An aluminum-on-zinc substitution (Al$_{Zn}$) (site 2 of 2) in MgZn$_3$O$_4$ (I$\bar{4}$2m, tetragonal) (1 out of 12) was studied in PBE, where its substitution energy equals -2.68 eV.
A two-dimensional (2D) nanosheet of Bi$_2$Sb$_2$Se$_3$S$_3$ (Cm, monoclinic) (2L) was studied in PBE+D4 (remark: doubtful), where its electron affinity equals 5.35 eV.
Within revPBE, the (010) facet of NbW$_2$Mo (Cmm2, orthorhombic) (9.0 Å thick film) is found to have a density of states within about 0.2 eV of the Fermi level of 0.759 states/eV per atom.
Within PBEsol, a two-dimensional (2D) nanosheet of CdCl$_2$ (+0.8% in-plane biaxial strain) is found to have an electron affinity of 3.99 eV.
alpha-quartz SiO$_2$ (P3$_2$21, trigonal) was studied in HSE06@PBE, where its theoretical band gap equals 7.59 eV. Experiment gives SiO2 (P3221) a band gap of 9.0 eV (quartz, approximate).
Within HSE06@PBE, InAl4BN6 (Cm) is found to have a theoretical band gap of 3.78 eV.
Within PBEsol, Sr$_3$Ge$_2$As$_4$ (P2$_1$/c, monoclinic) is found to have a theoretical widest gap near the Fermi level of 0.707 eV and a theoretical gap between filled and empty levels of 0.707 eV.
TiIrSi$_2$ (P2$_1$/m, monoclinic) was studied in PBE, where its volume equals 14.4 Å³ per atom.
The (001) surface of Cu2Ni3Sn2 (C2/m) (9.7 Å film) was studied in PBE, where its theoretical band gap equals 0.00 eV.
Within PBEsol, the (010) surface of Nb2SnS (Imm2) (5.3 Å film) is found to have a density of states within about 0.2 eV of the Fermi level of 1.047 states/eV per atom.
Within PBE, Cs$_6$TeSF$_2$ (Fm$\bar{3}$m, cubic) is found to have a bulk modulus of 16 GPa.
The (010) facet of TaNbO$_5$ (P2$_1$/m, monoclinic) (5.7 Å thick film) was studied in r²SCAN, where its ionization energy equals 6.43 eV.
Within r2SCAN+rVV10, neutral copper at an interstitial site (Cu$_{i}$) in TeSe (P3$_2$21, trigonal) (24-atom supercell, Se-rich conditions) (remark: doubtful: it includes the strain energy of another functional's geometry) is found to have a formation energy of 1.22 eV.
Within rSCAN, a boron-on-silicon substitution (B$_{Si}$) (site 2 of 2) in GeSi$_3$O$_8$ (Cmmm, orthorhombic) (1 out of 6) is found to have a theoretical widest gap near the Fermi level of 4.434 eV and a theoretical gap between filled and empty levels of 0.000 eV.
Within PBE+D3(BJ), cubic K$_2$SiF$_6$ (Fm$\bar{3}$m, cubic) is found to have a theoretical smallest direct gap of 7.569 eV. Experimentally, it has an optical gap of 9.6 eV (powder, 7.3 K, exciton peak in synchrotron VUV luminescence excitation spectrum).
The (11$\bar{2}$0) facet of O3-KCrS$_2$ (7.2 Å thick film) was studied in LDA (remark: doubtful: it includes the strain energy of another functional's geometry), where its surface energy equals 0.84 J/m².